Calculated properties

According to GGA-PBE, ordered Zr0.125Hf0.875Si in Cmmm has a density of electronic states g(E) within roughly 0.4 eV on either side of the Fermi level of 0.474 states/eV per atom.
At the SCAN level, cubic perovskite rubidium lead bromide (at 6 GPa) shows a theoretical band-gap energy of 0.99 eV.
According to GGA-PBEsol, Cu2O in Pn-3m has a unit-cell parameter a of 4.232 Å, a ρ_calc of 6.271 g cm⁻³ and a mean nearest-neighbour distance of 1.832 Å. As measured, it has a = 4.27 Å and a density of 6 g/cm³ (cubic, 298 K).
At the GGA-PBE level, YGaN2 in P-4m2 shows a ρ_calc of 5.182 g cm⁻³, a mean nearest-neighbour distance of 2.091 Å, a unit-cell parameter a of 3.500 Å, a c lattice constant of 4.883 Å and a ⟨dNN⟩ (Y site, 4-fold coordination) of 2.232 Å.
According to r2SCAN+D3(BJ), NbOCl3 (niobium oxytrichloride) in P-42_1m (+1.2% uniaxial strain along [100]) (remark: doubtful: the differences between the cells may be largely numerical noise or rounding) has an electron effective mass m* of 6.96 mₑ.
According to r2SCAN meta-GGA, CrNiSe2 in P-3m1 (at 2.5 GPa) has a density of electronic states g(E) within roughly 0.2 eV on either side of the Fermi level of 0.286 states/eV per atom, an average band velocity magnitude at EF of 3.717 10⁵ m/s, a spin polarization near the Fermi level of 93.67 % and a largest single-site spin moment (m_max) of 3.158 μB.
According to GGA-PBEsol, ordered Ge0.2Si0.8C in I-4 has a harmonic average of the effective mass of holes over crystal directions of 0.468 mₑ, a Hill shear modulus of 179.0 GPa, a polycrystalline Young's modulus (Hill) of 420.1 GPa, a C11 of 416.6 GPa and a C12 of 93.53 GPa.
According to revPBE, ordered Nb0.5Ta0.5C in P4/mmm has a density of electronic states g(E) within roughly 0.2 eV on either side of the Fermi level of 0.340 states/eV per atom and an average band velocity magnitude at EF of 8.453 10⁵ m/s.
According to GFN1-xTB (tight binding), a freestanding sheet of MoSe2 (molybdenum diselenide) (remark: without LO-TO splitting) has a top zone-centre optical mode of 302 cm⁻¹.
At the HSE06@PBE level, a sheet of NbReS4 (+1.6% biaxial strain in its plane) shows a conduction band minimum below the vacuum level of 4.44 eV.
According to GGA-PBEsol, rutile-type manganese(II) fluoride has a volume of 12.9 Å³/atom. Measurements on MnF2 (P42/mnm) find a volume of 13.11 Å³/atom (diffraction).
According to WC, PbSi11 in P3m1 has a volume of 21.7 Å³/atom.
At the GGA-PBE level, Cd2ZnF6 in Immm (at 12 GPa) (remark: doubtful) shows a harmonic average of the effective mass of holes over crystal directions of 3.350 mₑ.
According to rVV10, ordered W0.5Mo0.5Te0.5Se1.5 in P1 (remark: doubtful: it relaxed to a cell whose proportions differ from the given one's by over 8%) has a harmonic average of the effective mass of holes over crystal directions of 1.084 mₑ.
According to HSE06 hybrid DFT, Bi2ScAlO6 in P4/mmm has a theoretical minimum direct band gap of 2.172 eV.
According to PW91, NaCl-type yttrium antimonide has a density of electronic states g(E) within roughly 0.2 eV on either side of the Fermi level of 0.144 states/eV per atom.